Formula	Symmetry	System	measured	Method	Remark	Result
CrSCl	-	two-dimensional (2D) nanosheet, bilayer, 180° twist, Cl on top of Cl	-	TM	doubtful	ionization potential (IP) 6.58 eV
ZrCoGe	Pnma	-	-	DFT-PBEsol	-	enthalpy of formation -0.79 eV/atom
Au3Mg	Pmmn	-	-	MGGAC	-	D(E) averaged from about 0.4 eV below to about 0.4 eV above E_F 0.276 states/eV per atom
RhTa6Sb	Pm-3	superlattice with 1/1 periodicity	-	MS-B86bl	doubtful: it includes the strain energy of another functional's geometry	enthalpy of formation -0.17 eV/atom
ZnCsAs	P6_3/mmc	-	-	PET-OMAD-S (machine-learned potential)	-	mean atomic volume 29.8 A^3/atom
ZrTiNb4Cd2	P-4m2	1 + 1 superlattice	-	HISS	-	D(E) averaged from about 0.4 eV below to about 0.4 eV above E_F 0.821 states/eV per atom
Bi2Se2ICl	P3m1	superlattice with 1/1 periodicity	-	DFT (LDA)	-	mean atomic volume 30.1 A^3/atom
CuBaGe2	Cmcm	-	-	DFT-PBEsol	-	mean atomic volume 21.9 A^3/atom
VGeO2	R-3m	-	-	BEEF-vdW	-	magnetic moment 0.45 μB per atom
1T-GeI2	-	-	band gap = 2.59 eV (optical measurement)	r2SCAN50	-	theoretical energy gap 4.65 eV
Ti3Si	Pmmn	-	-	AM05	doubtful: the average over energy may be far from the value at the Fermi level itself, and can even change the other way	D(E) averaged from about 0.4 eV below to about 0.4 eV above E_F 0.922 states/eV per atom
La4PTeSe2	P2/m	-	-	DFT-PBEsol	-	D(E) averaged from about 0.4 eV below to about 0.4 eV above E_F 0.469 states/eV per atom
In2Co	I4/mcm	-	-	DFT-r2SCAN	doubtful	enthalpy of formation 0.05 eV/atom
In2AlGaSe6	R3m	1 + 1 superlattice	-	DFT (LDA)	doubtful: it includes the strain energy of another functional's geometry	enthalpy of formation -0.60 eV/atom
Ta4Zr2TiHfGe4	P4mm	superlattice with 1/1 periodicity	-	DFT-PBEsol	-	D(E) averaged from about 0.4 eV below to about 0.4 eV above E_F 0.529 states/eV per atom
Sn2Pb2SSeTe2	R3m	2 + 2 superlattice	-	DFT-r2SCAN	-	enthalpy of formation -0.45 eV/atom